crystal; experiment; method; average volume per atom [Å³/atom]
Mo; volume 15.57 Å³/atom (diffraction); DFT-r2SCAN; 15.7